[SCAN] Hf2ZrCN2 (I4/mmm): cell volume per atom = 12 Å^3/atom
[r2SCAN] ZrS (P4/nmm), +1.6% biaxial strain in the (110) plane: cell volume per atom = 18 Å^3/atom; vs experiment: unstrained ZrS (P4/nmm): volume 19.88 Å³/atom (diffraction)
[SevenNet-0 (machine-learned potential)] TaNbRu3Co3 (P4mm): cell volume per atom = 14 Å^3/atom
[WC] Mg3Sn3S2Se4 (P-3m1): DOS within ~0.4 eV of E_F = 0.113 states/eV per atom